Computed values

r2SCAN+U predicts that RbNiCl3 (space group P63/mmc) has a net spin moment of 0.00 μ_B/atom.
r2SCAN+U+rVV10 gives Ni3(PO4)2·8H2O (space group C2/m) a net spin moment of 0.00 μ_B/atom.
r²SCAN gives Bi₂IrO₆ (space group Pc, #7) a net spin moment of 0.00 μ_B/atom.
r²SCAN gives Sr₃CdIrO₆ (space group R-3c, #167) a net spin moment of 0.09 μ_B/atom.
r2SCAN+rVV10 predicts that CrTeSe4 (space group P2/m) has a net spin moment of 0.36 μ_B/atom.
r²SCAN gives Gd₂GeO₅ (space group C2/c, #15) a net spin moment of 0.00 μ_B/atom.
r²SCAN predicts that K₃Pt₂O₄ (space group Cmcm, #63) has a net spin moment of 0.11 μ_B/atom.
r2SCAN+U+rVV10 gives In₂Cr₂F₇ (space group Cmmm, #65) a net spin moment of 0.00 μ_B/atom.
r2SCAN+U predicts that Ti₄V₂O₉ (space group Cc, #9) has a net spin moment of 0.00 μ_B/atom.
r2SCAN+U predicts that Cu₂CoO₃ (space group Pmmn, #59) has a net spin moment of 0.00 μ_B/atom.
r²SCAN predicts that Ag₂P₂O₇ (space group C2/c, #15) has a net spin moment of 0.00 μ_B/atom.
r2SCAN+U predicts that CaMn₂O₄ (space group Pbcm, #57) has a net spin moment of 0.00 μ_B/atom.
r2SCAN+U predicts that Sr₂ScMoO₆ (space group P2₁/c, #14) has a net spin moment of 0.10 μ_B/atom.
r²SCAN gives 9R-BaRuO3 (space group R-3m) a net spin moment of 0.13 μ_B/atom. In the lab, BaRuO3 (3C cubic perovskite, Pm-3m) shows a saturation moment per atom of 0.16 μB.
r²SCAN predicts that fluorite plutonium dioxide has a net spin moment of 0.00 μ_B/atom.
r²SCAN predicts that PdAuF5 (space group P-1) has a net spin moment of 0.00 μ_B/atom.
r²SCAN predicts that Na₃OsO₄(OH)₂ (space group P2₁/m, #11) has a net spin moment of 0.00 μ_B/atom.
r2SCAN+U gives Ti₃NbO₈ (space group C2/m, #12) a net spin moment of 0.00 μ_B/atom.
r²SCAN gives CuWO3F2 (space group P21/m) a net spin moment of 0.00 μ_B/atom.
r²SCAN predicts that CuMg₃O₄ (space group Cmmm, #65) has a net spin moment of 0.00 μ_B/atom.
r²SCAN gives barium gadolinium niobate (space group I4/m, #87) a net spin moment of 0.70 μ_B/atom.
r²SCAN gives Lu₂MnS₄ (space group Fd-3m, #227) a net spin moment of 0.00 μ_B/atom.
r2SCAN+U gives ZnNiPtO₄ (space group Imma, #74) a net spin moment of 0.00 μ_B/atom.
r2SCAN+rVV10 predicts that MgMnSe₂ (space group P-4m2, #115) has a net spin moment of 0.00 μ_B/atom.
r²SCAN predicts that Sr₂Pb₂GdCu₃O₈ (space group P4/mmm, #123) has a net spin moment of 0.00 μ_B/atom.
r2SCAN+U predicts that elpasolite Rb₂NaCrF₆ has a net spin moment of 0.30 μ_B/atom.
r²SCAN gives Ca3NbO6 (space group R-3) a net spin moment of 0.10 μ_B/atom.
r²SCAN gives Sr2FeO4 (space group I4/mmm) a net spin moment of 0.55 μ_B/atom.
r²SCAN predicts that La2InO2 (space group I4/mmm) has a net spin moment of 0.00 μ_B/atom.
r2SCAN+U predicts that NiMnO₂F₂ (space group P2/c, #13) has a net spin moment of 0.00 μ_B/atom.
r2SCAN+rVV10 predicts that cesium europium bromide (space group Pnma, #62) has a net spin moment of 1.40 μ_B/atom.
r2SCAN+U gives CdV3O7 (space group Pnma) a net spin moment of 0.27 μ_B/atom.